When RbReO4 [I41/a] (+1% biaxial strain in the (100) plane) is calculated with PBEsol (remark: without LO-TO splitting), the highest optical phonon frequency at Γ is 979 cm⁻¹.

We ran PBEsol on orthorhombic VPdSi [Pnma] (remark: without LO-TO splitting) and found that its highest optical phonon frequency at Γ is 430 cm⁻¹.

As measured, unstrained CaC2 (I4/mmm) has a highest zone-centre phonon of 1858 cm⁻¹ (Raman). When CaC2 [I4/mmm] (+3% biaxial strain in the (001) plane) is calculated with PBEsol (remark: without LO-TO splitting), the highest optical phonon frequency at Γ is 1865 cm⁻¹.

When orthorhombic CaLaGaSn [Amm2] is calculated with PBEsol (remark: without LO-TO splitting), the highest optical phonon frequency at Γ is 177 cm⁻¹.

When orthorhombic Ru₃Pd₃Al₅In [Cmm2] is calculated with PET-OMAD-S (machine-learned potential) (remark: without LO-TO splitting), the highest optical phonon frequency at Γ is 364 cm⁻¹.

When TaNi2B4 [Immm] is calculated with SevenNet-0 (machine-learned potential) (remark: without LO-TO splitting), the highest optical phonon frequency at Γ is 768 cm⁻¹.

When orthorhombic Sc₂Ge₃ [Immm] is calculated with PET-MAD-S 1.6 (machine-learned potential) (remark: without LO-TO splitting), the highest optical phonon frequency at Γ is 284 cm⁻¹.

When orthorhombic Au₂Ag₆P [Immm] is calculated with PET-OMAD-S (machine-learned potential) (remark: without LO-TO splitting), the highest optical phonon frequency at Γ is 168 cm⁻¹.

We ran LDA on tetragonal MnPtCu₂ [P4/mmm] (remark: without LO-TO splitting) and found that its highest optical phonon frequency at Γ is 254 cm⁻¹.

We ran BLYP on cubic tungsten monocarbide (on the lattice of TaC) (remark: without LO-TO splitting) and found that its highest optical phonon frequency at Γ is 246 cm⁻¹.

When tetragonal Pd₂Ga [I4/mcm] is calculated with PBEsol (remark: without LO-TO splitting), the highest optical phonon frequency at Γ is 288 cm⁻¹.

When orthorhombic Ni₄TiSi₃ [Cmm2] is calculated with MACE-MPA-0 (machine-learned potential) (remark: without LO-TO splitting), the highest optical phonon frequency at Γ is 290 cm⁻¹.

We ran r2SCAN on trigonal Hf₆N₆TeS₂ [P3̄1m] (remark: without LO-TO splitting) and found that its highest optical phonon frequency at Γ is 684 cm⁻¹.

We ran PBEsol on monoclinic ScHfFeGe₂ [C2/m] (remark: without LO-TO splitting) and found that its highest optical phonon frequency at Γ is 345 cm⁻¹.

When tetragonal Ca₃YPt₄ [I4/mmm] is calculated with PET-OMAD-S (machine-learned potential) (remark: without LO-TO splitting), the highest optical phonon frequency at Γ is 255 cm⁻¹.

When tetragonal LaAu₂Zn₂ [I4/mmm] is calculated with PBEsol (remark: without LO-TO splitting), the highest optical phonon frequency at Γ is 164 cm⁻¹.